Computed values

r2SCAN meta-GGA predicts that CdSiNSb (P3m1) (remark: without LO-TO splitting) has a maximum zone-center phonon frequency (no LO-TO splitting) of 882 cm-1. HSE06@PBE predicts that a sheet of In2ClBr (+1% biaxial strain in its plane) has a computed minimum vertical band gap of 3.131 eV. PET-MAD-S 1.6 (machine-learned potential) gives a nanosheet of SnPtSe4 (biaxially strained in plane by -1.5%) a strain energy per atom of 5.169 meV/atom and a mean normal membrane stress (tension positive) of -1.356 N/m. HSE06@PBE gives GeSi2O6 (C2, #5) (+2.4% (001) biaxial strain) a computed bandgap energy of 6.40 eV. DFT (PBEsol) gives TiO2-II (Pbcn) (-0.5% biaxial strain in the (001) plane) a strain energy per atom of 0.705 meV/atom and an average in-plane stress (tensile positive) of -1.856 GPa. DFT-LDA predicts that Mg5CdO6 (Cm) has a m_e* of 0.32 m_e. DFT (PBEsol) predicts that a nanosheet of stannous oxide (SnO) has an ionization energy of 5.51 eV. SevenNet-0 (machine-learned potential) gives Ni4GeSi3 (Pm, #6) a Hill shear modulus of 35.51 GPa and a VRH-averaged elastic modulus E of 99.05 GPa. MACE-MPA-0+D3(BJ) (machine-learned potential) gives MgGe3O7 (C2, #5) a formation energy of -2.06 eV per atom. DFT (PBEsol) gives Ge2Si (I-4m2, #119) (-1% (110) biaxial strain) a min. optical phonon freq. at Γ (imag. as negative) of 76.58 cm-1. DFT (PBE) predicts that Cs4HgCdTe2 (R-3m) (+2% biaxial strain in the (0001) plane) has a volume of 49.1 Å3/atom. PBE+D3(BJ) gives Al4Te2SeS (P3m1, #156) (at the lattice parameters of Ga4Te2SeS) a harmonic average of the effective mass of holes over crystal directions of 0.308 m_e. DFT (PBE) predicts that chalcopyrite MgSiP2 (I-42d) (+3% biaxial strain in the (001) plane) (remark: doubtful) has an average high-frequency dielectric constant of 8.803 and a directionally averaged long-wavelength refractive index of 2.967. When unstrained MgSiP2 (I-42d) is measured, the electronic permittivity is 7.423 (single crystal, in the basal plane, ellipsometry). PBE+D3(BJ) gives HgZnAsI (P3m1, #156) (remark: without LO-TO splitting) a maximum zone-center phonon frequency (no LO-TO splitting) of 242 cm-1. r2SCAN meta-GGA gives Sr2ZrRuO6 (I4/m, #87) (+2.4% uniaxial strain parallel to [001]) a density of states within about 0.2 eV of the Fermi energy of 0.269 states/eV per atom, a near-E_F spin polarization of -100 % and a maximum local spin moment of 1.460 Bohr magnetons. non-SCC DFTB (tight binding) gives coesite (silicon dioxide) (C2/c, #15) (-4.5% (001) biaxial strain) a volume of 10.3 Å3/atom. Measurements on unstrained SiO2 (C2/c) find a volume of 11.39 Å³/atom (diffraction).